formula & symmetry & case & experiment & functional & remark & result \\
\hline
caesium azide & R$\bar{3}$m & - & - & mBJ & - & electron band mass 0.98 m_e \\
Au$_3$AsSe$_4$ & P$\bar{4}$3m & - & - & SCAN+rVV10 & - & formation energy per atom 0.1 eV atom⁻¹ \\
YAuS$_2$ & C2/m & - & - & PBEsol & - & crystallographic density D$_x$ 5.592 g/cm3; mean nearest-neighbour distance 2.379 Å \\
YMnAl2 & Cmcm & - & - & optB86b-vdW & - & net magnetization 0.7 Bohr magnetons per atom \\
NiAs-type niobium(II) sulfide & P6$_3$/mmc & +3% biaxial strain in the (10-10) plane & - & HSE06 & - & lowest optical-branch frequency at the BZ center (negative for an imaginary mode) 122.7 cm⁻¹ \\
WRu$_5$Si$_4$ & P4/mmm & - & - & AM05 & doubtful & density of states N(E) averaged over approximately E$_F$ ± 0.2 eV 0.251 states/eV per atom \\
LaCO$_3$F & P$\bar{6}$2m & - & - & PBEsol & - & V/N 12 Å³ per atom \\
Ba$_2$GeSe$_4$ & Ama2 & -2.4% biaxial strain in the (001) plane, other dimensions held & - & PBEsol & - & elastic strain energy 6.819 meV atom⁻¹; mean in-plane stress (negative in compression) -1.542 GPa \\
NbMo3 & Immm & - & - & PET-MAD-S 1.6 (machine-learned potential) & - & formation energy per atom -0.1 eV atom⁻¹ \\
Ga4SiO4 & I-4 & - & - & r²SCAN & - & formation energy per atom -1.3 eV atom⁻¹ \\
Mg3S2Se & R3m & - & - & PBEsol & - & static relative permittivity 7 \\
V3Mo5 & Im-3m & - & - & r²SCAN & - & crystallographic density D$_x$ 8.925 g/cm3; mean nearest-neighbour distance 2.674 Å; length of lattice vector a 6.174 Å; average nearest-neighbor distance at the 8-coordinate V site 2.674 Å \\
Be$_2$Zn$_3$S$_4$Se & I$\bar{4}$m2 & - & - & HSE06 & - & V/N 18 Å³ per atom \\
aluminium monoxycarbide & R$\bar{3}$m & - & - & AM05 & - & V/N 10 Å³ per atom \\
Ca$_2$Ga$_2$Al$_2$Se$_3$S$_5$ & P1 & - & - & PBEsol & - & formation energy per atom -1.2 eV atom⁻¹ \\
BaAuIn$_3$ & I4mm & +2% biaxial strain in the (110) plane, other dimensions held & - & optPBE-vdW & - & density of states N(E) averaged over approximately E$_F$ ± 0.2 eV 0.450 states/eV per atom; elastic strain energy 6.248 meV atom⁻¹; mean in-plane stress (negative in compression) 1.745 GPa \\
ZrAuAl & F$\bar{4}$3m & -1% biaxial strain in the (001) plane & - & EAM (force field) & - & elastic strain energy 0.006 meV atom⁻¹; mean in-plane stress (negative in compression) 0.002 GPa \\
CsIrS2 & R-3m & - & - & LDA & - & electron band mass 0.36 m_e \\
Sn5Se3Te2 & Immm & - & - & PBEsol & without LO-TO splitting & highest Γ-point phonon frequency 144 cm⁻¹ \\
Cs2PbBrI3 & Immm & +0.8% biaxial strain in the (001) plane & - & SevenNet-l3i5+D3(BJ) (machine-learned potential) & - & elastic strain energy 0.689 meV atom⁻¹; mean in-plane stress (negative in compression) 0.269 GPa \\
TiNb$_5$Fe$_4$Pd$_2$ & I4/mmm & - & - & HSE06 & - & V/N 14 Å³ per atom \\
Mg$_2$Mn$_3$O$_8$ & P6$_3$mc & - & - & PBEsol & doubtful: the cells may differ in a second way, such as a distortion that only some of them made, so their differences needn't come from the stated change & lowest optical-branch frequency at the BZ center (negative for an imaginary mode) 90.60 cm⁻¹ \\
wurtzite ZnS & P63mc & -4.5% uniaxial strain along [1-100] & unstrained ZnS (P63mc): volume 19.81 Å³/atom (diffraction) & r²SCAN & - & V/N 19 Å³ per atom \\
Zn$_2$PAt & I$\bar{4}$2d & - & - & PET-MAD-S 1.6+D3(BJ) (machine-learned potential) & - & bulk modulus 45 GPa \\
Ga$_4$AlN$_4$P & R3m & - & - & HSE12s & - & computed energy band gap 0.0 eV \\
ZrRhP & F$\bar{4}$3m & - & - & MS0 & - & orientationally averaged effective hole mass (harmonic average) 0.375 m_e \\
GaAl$_2$As$_2$Sb & I$\bar{4}$m2 & - & - & PBEsol & - & bulk modulus 64 GPa \\
Cs$_2$SeN$_2$ & R$\bar{3}$m & - & - & LDA & - & orientationally averaged effective hole mass (harmonic average) 1.219 m_e; G$_{VRH}$ 10.46 GPa; Hill-averaged Young's modulus 26.79 GPa; elastic modulus C$_{11}$ 34.23 GPa; elastic modulus C$_{12}$ 15.47 GPa \\
BaCa$_3$Se$_4$ & Pm$\bar{3}$m & - & - & PET-OMAD-S (machine-learned potential) & - & V/N 28 Å³ per atom \\
CsRbK$_2$Cd$_4$As$_4$ & C2/m & - & - & PBEsol & - & bulk modulus 28 GPa \\
W$_3$NbRh$_2$ & Fmm2 & - & - & PBEsol & - & computed energy band gap 0.0 eV \\
CsCdTlCl$_6$ & P312 & -1.5% biaxial strain in the (0001) plane & - & PBEsol & - & lowest optical-branch frequency at the BZ center (negative for an imaginary mode) 43.12 cm⁻¹; one-third of the trace of the high-frequency dielectric tensor 2.991; directionally averaged long-wavelength refractive index 1.730 \\